Calculated properties

With DFT-PBEsol, we obtain for TiNi₉Sb₂ (P4/mmm) a N(E) within ~0.4 eV of EF of 0.639 states/eV per atom.
Calculations on HfZrMoO₆ (Cm) with PBEsol+DMFT yield a long-time d-shell moment in the paramagnet (maximum over sites) of 1.759 μB and a largest instantaneous d-shell magnetic moment of 2.170 μB.
Calculations on Fe₃Pt (I4/mmm) with HISS (remark: doubtful: the run may have ended in a false, metastable or unconverged electronic or spin state) yield a N(E) within ~0.2 eV of EF of 0.233 states/eV per atom, a near-EF spin polarization of -24.76 % and a highest spin moment of any atom of 3.332 μB. In experiments on Fe3Pt (Pm-3m), the ordered moment is 2.7 μB (for Fe).
With r2SCAN+rVV10, we obtain for a neutral platinum vacancy defect (VPt) (site 4 of 4) in Pt₄SSe₄Te₃ (Pm) (24-atom host supercell) an average outward displacement of the defect's nearest neighbors of -0.033 Å and a maximum change in position of a host atom of 0.466 Å.
Calculations on a (0 1 0) slab of RbK₂SnSb₃ (Cm) (t_film = 6.5 Å) with DFT-r2SCAN yield a workfunction of 3.1 eV.
With DFT-HSE06, we obtain for a tellurium dopant on an iodine site (TeI) in PbBrI (R3̄m) (1 of 8 replaced) a computed largest gap near EF of 1.966 eV, a computed ε(lowest unoccupied) − ε(highest occupied) of 0.000 eV, a total magnetization of the cell of 1 μB and a highest spin moment of any atom of 0.395 μB.
With DFT-r2SCAN, we obtain for a rhenium dopant on a magnesium site (ReMg) in zincblende magnesium selenide (1 of 27 replaced) a computed largest gap near EF of 2.143 eV and a computed ε(lowest unoccupied) − ε(highest occupied) of 0.000 eV. In the lab, undoped MgSe (zinc blende, F-43m) shows a band gap of 4.05 eV (300 K).
With DFT (LDA), we obtain for Sc5GeSeS4 (C2/m) a N(E) within ~0.4 eV of EF of 0.227 states/eV per atom.
With DFT-r2SCAN, we obtain for a slab cut parallel to the (010) plane of TiMo₃ (approximately 9 Å thick, {110} in cubic notation, with aluminum replacing the outermost titanium) a N(E) within ~0.2 eV of EF of 0.687 states/eV per atom.
Calculations on a neutral Cd-on-Ge antisite in Cd2GeSe4 (I-4) (35-atom cell) with DFT-PBEsol (remark: doubtful: the moment doesn't fit the electron count, so bands are partly filled on this k-mesh) yield a total magnetization of the cell of 0.525 μB and a highest spin moment of any atom of 0.050 μB.
Calculations on a neutral Pd vacancy (next to 12 Pd) in Pd5Si (Cmcm) (36-atom cell, Si-rich) with DFT-PBEsol yield a formation energy of 0.9 eV.
With DFT-r2SCAN, we obtain for a neutral O interstitial in LiMnO2 (Fddd) (32-atom cell) a maximum change in position of a host atom of 0.663 Å.